Simulation summary

When InIrZrMg (F-43m) (-3% uniaxial strain parallel to [110]) is calculated with PET-OMat-S (machine-learned potential), the cell volume per atom is 18.0 Å³/atom.

When BaCa4Cd (P4/mmm) is calculated with r2SCAN, the cell volume per atom is 41.1 Å³/atom.

In the lab, TaGe2 (P6222) at ambient pressure shows a volume of 15.79 Å³/atom (diffraction). When tantalum digermanide (P6_222) (pressure: 20 GPa) is calculated with HSE12s, the cell volume per atom is 14.5 Å³/atom.

We ran r2SCAN on ZnHgMg2S4 (P3m1) and found that its cell volume per atom is 22.7 Å³/atom.

We ran PBEsol on ZnMg3S2Se2 (C2) and found that its cell volume per atom is 23.4 Å³/atom.

We ran TM on SnIn2Au3 (R32) (remark: doubtful: it relaxed to a cell whose proportions differ from the given one's by over 8%) and found that its cell volume per atom is 21.6 Å³/atom.

We ran HSE06 on ZrCdSeO6 (P312) and found that its cell volume per atom is 12.4 Å³/atom.

When Zn2Cd3STe4 (Cm) is calculated with HSE06, the cell volume per atom is 30.5 Å³/atom.